Computed values

* Hf₆SnBi₂ [P-62m], P-62m ordered phase, 42% dissimilar pairs: DFT (r2SCAN) mean atomic volume 22.8 Å3/atom
* Cu₃Sn [P6₃/mmc], +2.4% biaxial strain parallel to (11-20): DFT (r2SCAN) cell length a 5.603 Å, c 4.344 Å, D_calc 8.940 g/cm³, nearest-neighbor distance averaged over all atoms 2.600 Å, distance from copper to the closest atom in its first coordination shell 2.563 Å, longest Cu bond length in the first coordination shell 3.026 Å [lab value: unstrained Cu3Sn (phase not stated): density = 8.9 g/cm³ (298 K)]
* TaNbNi [P4/nmm]: SevenNet-l3i5 (machine-learned potential) lowest zone-center optical phonon frequency (negative if imaginary) 58.44 1/cm
* MnRh₂In [P4/mmm], -2% biaxial strain parallel to (001): SevenNet-0 (machine-learned potential) (remark: without LO-TO splitting) maximum zone-center phonon frequency (no LO-TO splitting) 214 1/cm
* Sr₂Mn₄GaSi₃ [Amm2]: BEEF-vdW electronic density of states near the Fermi level (within about 0.2 eV) 0.560 states/eV per atom, spin polarization ratio near the Fermi energy -25.14 %, max. atomic spin moment m_s 2.220 μB
* C₄H₉Cl₂F₃O₃PSeSb [P2₁/c]: MS-PBEl directionally averaged hole effective mass (harmonic mean) 3.350 m_0
* SbP₃ [R3]: OFR2 enthalpy of formation 0.08 eV atom⁻¹
* Sr₂LiAl₇ [P-4m2]: OFR2 mean atomic volume 22.0 Å3/atom
* MgSc2SiN4 [I-42m]: mBJ average electron effective mass 1.16 m_0
* La2Hf2O5Se2 [I4/mmm], +0.75% biaxial strain in the (001) plane: SevenNet-0 (machine-learned potential) strain energy 0.996 meV atom⁻¹, average in-plane normal stress (+ tensile, − compressive) 1.131 GPa
* Fe₂Pd₃Pt₂Ni [Amm2]: DFT (LDA) calculated E_gap 0.00 eV
* Li₂CdGeS₄ [I-42m]: DFT-PBEsol mean atomic volume 20.9 Å3/atom [lab value: Li2CdGeS4 (Pmn21): volume = 21.10 Å³/atom (296 K, diffraction)]